Simulation summary

HSE06+D3(BJ) gives Mo3S4SeTe (Cm) (pressure: 4 GPa) a theoretical direct gap E_g,dir of 1.815 eV.

Hartree-Fock+SOC gives Sr2BaO3 (Immm) a modulus of rigidity (Hill average) of 50.02 GPa, an E_VRH of 125.2 GPa, a Poisson's ratio (Voigt–Reuss–Hill average) of 0.251, a polycrystalline P-wave velocity of 5.401 km s⁻¹ and a transverse sound velocity v_t of the polycrystalline aggregate of 3.113 km s⁻¹.

r2SCAN+SOC predicts that Ru3HfTaTi (P3m1) has a theoretical band-gap energy of 0.00 eV.

DFT-HSE06 gives InAgTe2 (I-42d) ((100) in-plane biaxial strain of -2.4%) a cell length c of 12.52 Å, a ρ of 5.905 g/cc, an average nearest-neighbor distance of 2.796 Å, a shortest In–X distance (X in the first shell) of 2.797 Å, a distance from In to its farthest first-shell neighbor of 2.800 Å and an out-of-plane strain ε_⊥ for the (100) orientation of 3.088 %. In the lab, unstrained InAgTe2 (chalcopyrite, I-42d) shows a = 6.43, c = 12.64 Å (polycrystal, X-ray powder diffraction) and a density of 6.12 g/cm³ (X-ray).

DFT-HSE06 gives NiCuBa2Ge6 (Amm2) (pressure: 8 GPa) a theoretical band-gap energy of 0.00 eV.

DFT-HSE06 predicts that Rh2LaB2O (I4/mmm) (under +3% shear between [110] and [001]) (remark: without LO-TO splitting) has a highest optical phonon frequency at Γ of 636 1/cm.

HSE03 predicts that TiWSi4 (P4/nmm) has a mean atomic volume of 13.7 Å3/atom.

DFT-PBEsol predicts that Ru2BaKO6 (Pmmm) has a ρ of 6.527 g/cc, an a-axis length of 3.912 Å, a cell parameter along the b axis of 3.935 Å, a cell length c of 7.842 Å and an avg. NN distance at the Ru site (6 neighbors) of 1.963 Å.

SevenNet-0 (machine-learned potential) gives RuCuAl (Fmmm) (remark: doubtful: it relaxed to a cell whose proportions differ from the given one's by over 8%; without LO-TO splitting) a highest optical phonon frequency at Γ of 409 1/cm.

DFT (LDA) predicts that Ta2WSi2 (P4/mbm) has an average DOS within approximately ±0.2 eV of the Fermi level of 0.525 states/eV per atom.

DFT-r2SCAN gives PdPtAuCu2 (Cm) (at 10 GPa) a distance from Pt to its farthest first-shell neighbor of 2.749 Å and a volume change of -4.707 %.

DFT-PBEsol predicts that IrSe2 (P42/mnm) has an average DOS within approximately ±0.2 eV of the Fermi level of 1.103 states/eV per atom.

DFT-r2SCAN gives α-Sn ((110) in-plane biaxial strain of +0.5%) a mean atomic volume of 35.6 Å3/atom. In experiments on unstrained Sn (Fd-3m), the volume is 34.19 Å³/atom (diffraction).

DFT (LDA) gives VGeAs (I4mm) an average DOS within approximately ±0.2 eV of the Fermi level of 0.555 states/eV per atom and a mean Fermi speed of 3.570 10⁵ m/s.

DFT-r2SCAN gives AgTi6Te2 (P-62m) a mean atomic volume of 18.4 Å3/atom.

rVV10 gives ZrP2O6F2 (P-3m1) ((0001) in-plane biaxial strain of +2%) a lowest q = 0 optical phonon frequency ν_opt (minus sign if imaginary) of 54.06 1/cm.